Simulation summary

Crystal & Symmetry & Case & Theory & Remark & Result & experiment \\
\hline
Hf2PbSrO6 & Pmm2, No. 25 & in the unit cell of BaPbHf2O6 & DFT-PBEsol & - & mean nearest-neighbour distance 2.164 Å; mean Sr-site bond distance (CN = 12) 2.916 Å & - \\
SrMnBi2 & I-4m2 & - & MACE-MPA-0 (machine-learned potential) & - & V/N 30.5 Å³ per atom & SrMnBi2 (I4/mmm): volume 30.32 Å³/atom (diffraction) \\
Si3C2Sn & P3m1 & - & DFT-PBE & - & mean density of states in a window of roughly ±0.2 eV centred on E_F 0.081 states/eV per atom & - \\
Al3BiO6 & R3, No. 146 & - & PBE0 & - & theoretical band-gap energy 4.57 eV & - \\
Hf3WSe5Te3 & P3m1, No. 156 & in the unit cell of WMo3Se5Te3 & DFT-PBE & - & mean density of states in a window of roughly ±0.4 eV centred on E_F 0.425 states/eV per atom & - \\
Ru6LaLuSi4 & P6/mmm, No. 191 & 3 GPa & DFT-PBE & - & mean density of states in a window of roughly ±0.4 eV centred on E_F 0.838 states/eV per atom & - \\
GeTeO4 & Cmmm, No. 65 & - & MACE-MPA-0 (machine-learned potential) & without LO-TO splitting & ω_max(Γ) 617 cm^-1 & - \\
TiSnBa2O6 & Amm2, No. 38 & uniaxially strained by -1.5% along [010] & DFT-PBE & - & theoretical lowest direct bandgap 2.558 eV & - \\
tin dioxide & P42/nmc, No. 137 & - & DFT-PBE & without LO-TO splitting & ω_max(Γ) 682 cm^-1 & SnO2 (rutile, P42/mnm): highest zone-centre phonon 782 cm⁻¹ (single crystal, B2g) \\
In2CN & R-3m, No. 166 & in the unit cell of Sc2CN & RPBE & - & mean density of states in a window of roughly ±0.2 eV centred on E_F 0.404 states/eV per atom; average Fermi velocity 5.216 10⁵ m/s & - \\
RhRu3 & R-3m, No. 166 & - & MACE-MPA-0 (machine-learned potential) & - & V/N 14.1 Å³ per atom & - \\
MoZrN2 & P-3m1, No. 164 & - & DFT-PBE & - & unit-cell parameter a 2.972 Å; c 5.846 Å; calculated density 7.989 g/cc; mean nearest-neighbour distance 2.230 Å; shortest Zr nearest-neighbour distance 2.305 Å; longest Zr–X distance (X = first-shell neighbor) 2.305 Å & - \\